Simulation summary

Task: estimate the PBEsol result for Pt$_{3}$Sc$_{2}$Ti (P4/mmm).
Answer: mean atomic volume 17 Å³ per atom

Measurements on BaCa(CO3)2 (P321) find a volume of 13.41 Å³/atom (diffraction).
Q: What does r2SCAN give for barium calcium carbonate (P321)?
A: The mean atomic volume is 13 Å³ per atom.

Task: estimate the r2SCAN result for BReTi (P$\bar{6}$2m).
Answer: mean atomic volume 12 Å³ per atom

Task: estimate the r2SCAN result for Bi$_{3}$Sc$_{4}$Te (Cmmm).
Answer: mean atomic volume 27 Å³ per atom

Task: estimate the r2SCAN result for LiSmW2O8 (I-4).
Answer: mean atomic volume 13 Å³ per atom

In experiments on MoS2 (R3m), the volume is 17.68 Å³/atom (diffraction).
Q: What does HSE06+D3 give for 3R-MoS2 (R3m)?
A: The mean atomic volume is 17 Å³ per atom.

As measured, ScNi4Sn (F-43m) has a volume of 13.67 Å³/atom (diffraction).
Task: estimate the r2SCAN result for ScNi4Sn (F-43m).
Answer: mean atomic volume 13 Å³ per atom

Q: What does PBEsol give for InNb$_{12}$Sn$_{3}$ (Pmmm)?
A: The mean atomic volume is 18 Å³ per atom.